{"formula": "ordered MgTe0.75Se0.25", "sg": "P63mc, no. 186", "xc": "WC", "calculated band gap [eV]": 2.2}
{"formula": "MgO", "sg": "Fm-3m, no. 225", "case": "[001] axis strained uniaxially by -1%", "lab value": "unstrained MgO (magnesia, Fm-3m): band gap = 7.8 eV", "xc": "evGW0@r2SCAN", "calculated band gap [eV]": 8.2}
{"formula": "ZnGaAlSO3", "sg": "P1", "xc": "HISS", "calculated band gap [eV]": 4.6}
{"formula": "CaInFeF6", "sg": "P3m1, no. 156", "xc": "HSE06 hybrid DFT", "calculated band gap [eV]": 2.0}
{"formula": "CrSiTe3", "sg": "R-3", "case": "+1.6% uniaxial strain along [1-100]", "lab value": "unstrained CrSiTe3 (layered rhombohedral R-3): band gap = 0.4 eV (single crystal, 300 K, UV-visible absorption)", "xc": "HISS", "calculated band gap [eV]": 1.0}
{"formula": "Y2Ga2AlN5", "sg": "R-3m, no. 166", "xc": "MGGAC", "calculated band gap [eV]": 1.6}
{"formula": "MgTiO3", "sg": "C2/m, no. 12", "lab value": "MgTiO3 (geikielite, R-3): band gap = 3.7 eV", "xc": "r2SCANh", "calculated band gap [eV]": 4.9}
{"formula": "K2Na2GeO4", "sg": "C2/m, no. 12", "xc": "HSE06 hybrid DFT", "calculated band gap [eV]": 2.3}